Formula, Space group, Case, lab value, Method, Remark, Result
Rb2RhF6, "P-3m1, no. 164", -, -, HSE06, -, calculated band gap 2.23 eV
CdZn3S3Te, "R3m, no. 160", "neutral point defect Zn_i, 32-atom cell, μi = μi(pure element)", -, LDA, doubtful: it includes the strain energy of another functional's geometry, formation energy 1.46 eV
LaPd6Cu6, "C2/m, no. 12", "neutral point defect N_i, 26-atom cell, μi = μi(pure element)", -, PET-MAD-S 1.6 (machine-learned potential), -, formation energy 1.17 eV
1T-TiS2, -, -, "band gap 0.3 eV (give or take 0.1, an indirect gap, at an unstated temperature, by angle-resolved photoemission, on a nearly stoichiometric sample)", HSE06+D3(BJ), -, calculated widest gap near the Fermi level 0.589 eV; calculated gap between filled and empty levels 0.589 eV